{"compound": "GaAl2Sb3", "space_group": "Pmn21", "method": "r2SCAN+rVV10", "compression modulus [GPa]": 57}
{"compound": "Ti2Cd4N", "space_group": "No. 164", "method": "r²SCAN", "compression modulus [GPa]": 98}
{"compound": "Hf3NbSi4As4", "space_group": "No. 51", "method": "r²SCAN", "compression modulus [GPa]": 138}
{"compound": "Zr7Sn16TcO47F", "space_group": "No. 8", "method": "r²SCAN", "compression modulus [GPa]": 196}
{"compound": "Y2O2Te", "space_group": "Amm2", "method": "r²SCAN", "compression modulus [GPa]": 86}
{"compound": "NiCuH", "space_group": "No. 129", "method": "r²SCAN", "compression modulus [GPa]": 190}
{"compound": "TlAl7Cr7HfSb8O48", "space_group": "No. 5", "method": "r2SCAN+U", "compression modulus [GPa]": 226}
{"compound": "Rb2CaHgF6", "space_group": "No. 146", "method": "r²SCAN", "compression modulus [GPa]": 37}
{"compound": "CrTaO4", "space_group": "No. 13", "method": "r²SCAN", "compression modulus [GPa]": 225, "experiment": "CrTaO4 (alloy, P42/mnm): bulk modulus 181 GPa"}
{"compound": "IrPt2Al2", "space_group": "I4/mmm", "method": "r²SCAN", "compression modulus [GPa]": 226}
{"compound": "Sr3Cu2O6", "space_group": "No. 139", "method": "r²SCAN", "compression modulus [GPa]": 117}
{"compound": "CsLi2Ba2Pt2", "space_group": "No. 139", "method": "r2SCAN+rVV10", "compression modulus [GPa]": 12}
{"compound": "Fe(NO3)2", "space_group": "P21/c", "method": "r2SCAN+U+rVV10", "compression modulus [GPa]": 39}
{"compound": "Cs3SeS4", "space_group": "No. 2", "method": "r2SCAN+rVV10", "compression modulus [GPa]": 12}
{"compound": "Bi6Te2S", "space_group": "No. 164", "method": "r2SCAN+D4", "compression modulus [GPa]": 32}
{"compound": "Ag3Mg2AsO6", "space_group": "No. 151", "method": "r²SCAN", "compression modulus [GPa]": 133}
{"compound": "Y2Mg2Si2Te", "space_group": "No. 160", "method": "r2SCAN+rVV10", "compression modulus [GPa]": 57}
{"compound": "Na6LiAl3Ge2O12", "space_group": "Pc", "method": "r²SCAN", "compression modulus [GPa]": 73}
{"compound": "Y4PoTe5", "space_group": "F222", "method": "r2SCAN+rVV10", "compression modulus [GPa]": 35}
{"compound": "HfZrO4", "space_group": "No. 7", "method": "r²SCAN", "compression modulus [GPa]": 214}
{"compound": "KSc12Hf6C8N7Cl6", "space_group": "P31m", "method": "r²SCAN", "compression modulus [GPa]": 86}
{"compound": "Ti8Ir4PtAu3Zn2", "space_group": "No. 38", "method": "r²SCAN", "compression modulus [GPa]": 170}
{"compound": "LiCuCdSiSe2S2", "space_group": "No. 5", "method": "r2SCAN+rVV10", "compression modulus [GPa]": 58}
{"compound": "Ce8ThC9", "space_group": "I4/mmm", "method": "r²SCAN", "compression modulus [GPa]": 123}